With MS1, we obtain for tetragonal Rb₂TiBr₂Cl₄ (I4/mmm) a ΔEf of -1.85 eV per atom. With GGA-PBEsol, we obtain for monoclinic Sc₂CuAgSn₂S₆ (Cm) (remark: doubtful) a static εr of 40.2. Calculations on tetragonal AlAsO₄ (aluminum orthoarsenate) (I4₁/amd) with r²SCAN+D3(BJ) yield an average volume per atom of 9.7 Å^3/atom. When AlAsO4 (P3121) is measured, the volume is 13.68 Å³/atom (diffraction). Calculations on TiVW2 (Cmmm) with GGA-PBEsol (remark: without LO-TO splitting) yield a maximum zone-center phonon frequency (no LO-TO splitting) of 257 cm^-1. With r²SCAN+D3(BJ), we obtain for tetragonal BaS₂ (barium disulfide) (I4/mmm) a reciprocal of the direction-averaged inverse hole effective mass of 0.984 mₑ. With LDA, we obtain for tetragonal Ba₄Ge₃O₁₀ (I4/mmm) (remark: doubtful: it includes the strain energy of another functional's geometry) a ΔEf of -2.66 eV per atom. Calculations on L12 MnNi₃ (Pm3̄m) with HISS yield a calculated band gap of 0.00 eV. In the lab, it shows a band gap of 0 eV (ordered fcc, metallic, no gap). Calculations on L-Mg₂NF ((110) biaxial strain, ε∥ = +2%, ε⊥ = 0) with HSE06@PBE yield a calculated band gap of 3.29 eV. Calculations on orthorhombic intermetallic MnCoNi₄ (Pmm2) (at 20 GPa) with LDA yield an average DOS within approximately ±0.2 eV of the Fermi level of 1.591 states/eV per atom, a spin polarization near the Fermi level of -6.19 % and a maximum atom-resolved spin moment of 1.502 Bohr magnetons. With M11-L, we obtain for Rb3WO3F3 (R3) (remark: doubtful) an electron effective mass of 2.21 mₑ. With HSE, we obtain for trigonal ZnS (zinc(II) sulfide) (P3m1) (applied [0001]–[11̄00] shear of +1.8%) a calculated band gap of 3.39 eV. As measured, unstrained ZnS (sphalerite, F-43m) has a band gap of 3.6 eV (at Γ). With GGA-PBEsol, we obtain for rhombohedral ScBiSbInO₆ (R3) a single-crystal elastic constant C33 of 77.80 GPa, a single-crystal elastic constant C44 of 27.40 GPa, a highest Gamma-point phonon wavenumber of the calculated cell of 645.4 cm^-1, an enthalpy of mixing ΔH_mix from the R3 end members ScBi₂InO₆ and ScSb₂InO₆ of 8.527 meV per atom, a Poisson's ratio (Hill) of 0.275 and a longitudinal sound velocity vl (polycrystalline) of 3.914 km/s. With r²SCAN+SOC, we obtain for tetragonal Tl₂CdGeS₄ (I4̄2m) a ΔEf of -0.55 eV per atom. Calculations on cubic nickel platinum silicide (Ni₃PtSi₈) (Pm3̄m) with r²SCAN yield an average volume per atom of 13.8 Å^3/atom. Calculations on tetragonal gold gallium sulfide (AuGaS₂) (I4̄2d) with GGA-PBEsol yield a lowest zone-centre optic mode frequency (negative when imaginary) of -35.06 cm^-1. With HSE, we obtain for Zr2CuAs4 (P-4m2) an average DOS within approximately ±0.2 eV of the Fermi level of 0.169 states/eV per atom.